Simulation summary

Formula  Symmetry  Method  Remark  net magnetization [Bohr magnetons per atom]  experiment
Cu2O5S  C2/m  DFT-r2SCAN  -  0.12  CuS0.5O2.5 (alloy, C2/m): saturation moment per atom = 0.0575 μB (along b, 1.5 K, neutron diffraction)
V6BaO11  P63/mmc  vdW-DF-cx  -  0.07  -
trippkeite CuAs2O4  -  optB86b-vdW  -  0.14  net moment = 0.15 μB/atom (at 1.85 K, by SQUID magnetometry, on randomly oriented crystals)
columbite Nb2CoO6  -  HSE06+D3  D3 may have made this false  0.33  -
Al2CuO4 spinel  -  DFT (LDA)  -  0.14  -
Zr5Ge3  P63/mcm  r²SCAN-L  -  0.00  -
Ti4O7  P-1  revTPSS  -  0.08  -
La3Si2  P4/mbm  DFT-HSE06  -  0.16  -
YbP  Fm-3m  DFT-PBEsol  -  0.00  -
C14 Os2La  -  HSEsol  -  0.10  -
Ga2EuSe4  Fddd  DFT-PBE  -  0.00  -
pyrite-type RhSe2  -  BLYP  -  0.00  -